Computed values

Q: What does PET-OMAD-S (machine-learned potential) give for Si8TiV2Zr (C222)?
A: The energy of formation is -0.57 eV/atom.

Task: estimate the PBEsol result for Al3As4Ga3P2 (P3m1).
Answer: energy of formation -0.40 eV/atom

Q: What does PBEsol give for TiHfCN (P4/mmm) (remark: doubtful: it includes the strain energy of another functional's geometry)?
A: The energy of formation is -1.61 eV/atom.

Q: What does revPBE give for CuAuSn (I4/mmm) (remark: doubtful: it includes the strain energy of another functional's geometry)?
A: The energy of formation is -0.06 eV/atom.

Task: estimate the rev-vdW-DF2 result for CdSiSeTe2 (R3m).
Answer: energy of formation -0.09 eV/atom

Task: estimate the WC result for MoO6W (Pc) (remark: doubtful: it includes the strain energy of another functional's geometry).
Answer: energy of formation -2.09 eV/atom

Task: estimate the PBE+D3(BJ) result for B3H3K (Fm-3m) (remark: doubtful: it includes the strain energy of another functional's geometry).
Answer: energy of formation -0.30 eV/atom

Q: What does PBEsol give for Ag5Li2 (C2/m) (remark: doubtful: it includes the strain energy of another functional's geometry)?
A: The energy of formation is -0.08 eV/atom.

Q: What does LDA give for an isolated sheet of BiS3Sb (C2/m) (layer number N = 1)?
A: The energy of formation is -0.33 eV/atom.

Task: estimate the MACE-MPA-0+D3(BJ) (machine-learned potential) result for Cd2Se3TeZn2 (R3m).
Answer: energy of formation -0.51 eV/atom

Task: estimate the r²SCAN result for Cl2FeP2Ti2 (Cm) (remark: doubtful: it includes the strain energy of another functional's geometry).
Answer: energy of formation -0.86 eV/atom

Task: estimate the PBEsol result for WMo6C7 (P-6m2).
Answer: energy of formation -0.23 eV/atom

Q: What does PBE+D3(BJ) give for orthorhombic silicon(IV) sulfide?
A: The energy of formation is -0.74 eV/atom.
Experimentally, it has a formation enthalpy of -250.6 kJ/mol (298 K).

Task: estimate the PBE result for rock-salt ZrN (Fm-3m) (remark: doubtful: it includes the strain energy of another functional's geometry).
Answer: energy of formation -1.77 eV/atom
In the lab, it shows a formation enthalpy of -368.4 kJ/mol, or -1.909 eV/atom (B1).

Q: What does PBEsol give for tribarium silicate (Ba3SiO5) (I4/mcm)?
A: The energy of formation is -2.98 eV/atom.

Q: What does PBE give for CoCu3 (Pm-3m)?
A: The energy of formation is 0.18 eV/atom.

Q: What does rev-vdW-DF2 give for an isolated sheet of Br4Cd3Cl2 (P-1) (layer number N = 1)?
A: The energy of formation is -1.08 eV/atom.

Task: estimate the MACE-MPA-0 (machine-learned potential) result for ZnSb2O4 (P42/mbc).
Answer: energy of formation -1.51 eV/atom

Q: What does MACE-MPA-0+D3(BJ) (machine-learned potential) give for Hf3O8Sn (P3m1)?
A: The energy of formation is -2.89 eV/atom.

Task: estimate the PBE result for AuNa2 (I4/mcm).
Answer: energy of formation -0.29 eV/atom

Task: estimate the PBEsol result for BaF2I2Sr (R-3m).
Answer: energy of formation -2.67 eV/atom

Q: What does r²SCAN give for germanium(II) telluride (GeTe) (P63/mmc) (remark: doubtful: it includes the strain energy of another functional's geometry)?
A: The energy of formation is 0.07 eV/atom.
As measured, GeTe (R3m) has a formation enthalpy of -49.5 kJ/mol (powder, 298 K).

Q: What does r²SCAN give for GaIn4Sb5 (R3m)?
A: The energy of formation is -0.23 eV/atom.

Q: What does PBE give for B2CoFeNi2 (Fmm2)?
A: The energy of formation is -0.24 eV/atom.

Task: estimate the LDA result for an isolated sheet of AsIRh (P3m1) (layer number N = 1) (remark: doubtful: it includes the strain energy of another functional's geometry).
Answer: energy of formation -0.18 eV/atom

Task: estimate the PBEsol result for InGaTe5 (I-4).
Answer: energy of formation -0.20 eV/atom

Q: What does PBE+D3(BJ) give for BrCd2Cl3 (Fmm2)?
A: The energy of formation is -1.10 eV/atom.

Task: estimate the PET-OMAD-S (machine-learned potential) result for C2INb3 (P-3m1).
Answer: energy of formation -0.45 eV/atom

Q: What does PBEsol give for baddeleyite-type titanium(IV) oxide (P21/c)?
A: The energy of formation is -3.14 eV/atom.
Experimentally, TiO2 (phase not stated) has a formation enthalpy of -939.7 kJ/mol, or -3.246 eV/atom (298.15 K).

Task: estimate the PET-MAD-S 1.6 (machine-learned potential) result for TiTaS2 (Imm2).
Answer: energy of formation -1.26 eV/atom

Q: What does PET-OMat-S (machine-learned potential) give for MoNbS4 (C2/m) (remark: doubtful: it includes the strain energy of another functional's geometry)?
A: The energy of formation is -0.93 eV/atom.

Q: What does PBEsol give for CuRu3 (Pm-3m)?
A: The energy of formation is 0.39 eV/atom.